Simulation summary

## spinel Ni2GeO4, under 2.5 GPa pressure
DFT-HSE06 results
computed energy band gap: 3.95 eV

## Hf4Ru5In (P4/mmm)
vdW-DF3-opt2 results
remark: doubtful: it includes the strain energy of another functional's geometry
E_form: -0.67 eV per atom

## orthorhombic B6AlPSb6 (Imm2, No. 44)
DFT-PBEsol results
E_form: 0.26 eV per atom

## trigonal CaPdPO6 (P312, No. 149), biaxial ε∥ = -2.4%, (0001) plane
DFT-r2SCAN results
strain perpendicular to the (0001) plane: 2.413 %

## thortveitite-type Sc2Ge2O7
BEEF-vdW results
median optical transition energy: 8.068 eV

## trigonal hafnium tungsten sulfide (HfW2S8) (P-3m1, No. 164)
AK13 results
computed direct gap Eg,dir: 1.336 eV

## Fe2AlB2 (Cmmm), spins parallel
WC results
magnetization M: 0.45 μB per atom
measured: Fe2AlB2 (Cmmm): saturation moment per atom 0.48 μB (2 K, saturation magnetisation)

## tetragonal manganese telluride (MnTe) (P4_2/mnm, No. 136), lattice fixed to that of ZnTe
DFT-PBEsol results
mean nearest-neighbour distance: 2.636 Å
mean distance between the manganese site and the 4 closest atoms: 2.665 Å

## rhombohedral potassium indium iodide (KInI3) (R-3, No. 148)
N12 results
softest optical mode frequency at q = 0 (negative if unstable): 28.61 cm-1

## orthorhombic K2TlPO4 (Imm2, No. 44), biaxial ε∥ = +1.5%, (001) plane
HLE17 results
computed energy band gap: 4.90 eV

## orthorhombic intermetallic BaPb2 (Pnma, No. 62)
DFT-HSE06 results
remark: doubtful: the gap is so narrow that the bands may be crossed or inverted
computed energy band gap: 0.11 eV

## trigonal palladium nickel germanide (PdNi7Ge4) (P-3m1, No. 164)
DFT-HSE06 results
computed energy band gap: 0.00 eV